Computed values

C15 HfV₂ | revPBE+D3 | bulk modulus B 158 GPa [measured: bulk modulus 117 GPa (sound velocity)]
Cu6Sn5 (C2/c) | r²SCAN+D4 | bulk modulus B 98 GPa [measured: bulk modulus 84.4 GPa (ultrasonic pulse-echo)]
beta-K2SO4-type thallium selenate | LDA (remark: it relaxed far from the starting structure) | bulk modulus B 39 GPa
beta-silver iodide | vdW-DF3-opt2 | bulk modulus B 31 GPa [measured: bulk modulus 24 GPa (295 K)]
filled skutterudite CeFe₄P₁₂ (No. 204) | PBE0 | bulk modulus B 165 GPa [measured: bulk modulus 162 GPa (filled skutterudite, high-pressure X-ray diffraction)]
B1 cesium hydride | revPBE+D3 | bulk modulus B 9 GPa [measured: bulk modulus 8.1 GPa (Equation of state fit to V(P) over 0-0.8 GPa)]
sphalerite zinc telluride | SCAN | bulk modulus B 49 GPa [measured: bulk modulus 51 GPa (cubic ZnS type, mean cation polyhedral modulus, equals crystal's by symmetry)]
rutile manganese(II) fluoride | PBE+D3 (remark: D3 may have made this false) | bulk modulus B 90 GPa [measured: bulk modulus 88.3 GPa (single crystal, Voigt-Reuss-Hill average of measured single-crystal constants)]